Formula	Space group	System	Method	Volume [Å³/atom]	measured
LiNiLa	No. 189	-	PET-MAD-S 1.6 (machine-learned potential)	20.1	-
MoTi2N3	No. 164	pressurized to 1.5 GPa	SevenNet-0 (machine-learned potential)	9.7	-
cadmium(II) telluride	-	-1.2% [111] uniaxial strain	bond-order (force field)	33.9	unstrained CdTe (F-43m): volume 34.01 Å³/atom (diffraction)
TiGe	No. 225	-	r2SCAN meta-GGA	17.3	-